Computed values

[vdW-DF2] skutterudite CeRu4P12: formation energy = -0.52 eV/atom
[G0W0@r²SCAN+U with spin-orbit coupling] nickel orthotellurate (R3, #146), on the r2SCAN+U structure: theoretical energy band gap = 3.46 eV [experimental value: band gap 2.6 eV (single crystal, optical transmittance)]